WC run on cubic perovskite barium germanate, started as C2/m finished: average volume per atom = 12.3 Å³ per atom
PET-OMAD-S (machine-learned potential) run on Al4N3P (P-43m) finished: average volume per atom = 12.7 Å³ per atom
rigid-ion Morse (force field) run on BaCaTiO4 (I4mm, No. 107) finished: average volume per atom = 14.0 Å³ per atom
PBE run on zinc-blende CdTe (F-43m) finished: average volume per atom = 35.9 Å³ per atom [observed: volume 34.01 Å³/atom (diffraction)]
RPBE run on BaCdSb2 (I4/mmm, No. 139), -4.5% biaxial strain in the (001) plane finished: average volume per atom = 32.4 Å³ per atom
PBEsol run on LaBrCl2 (Pm, No. 6), +3% uniaxial strain along [100] finished: average volume per atom = 27.6 Å³ per atom
PBE run on Zn2SSe (P3m1), +1.5% uniaxial strain along [11-20] finished: average volume per atom = 22.0 Å³ per atom
SCAN run on VW2MoSi8 (Cmmm, No. 65) finished: average volume per atom = 13.1 Å³ per atom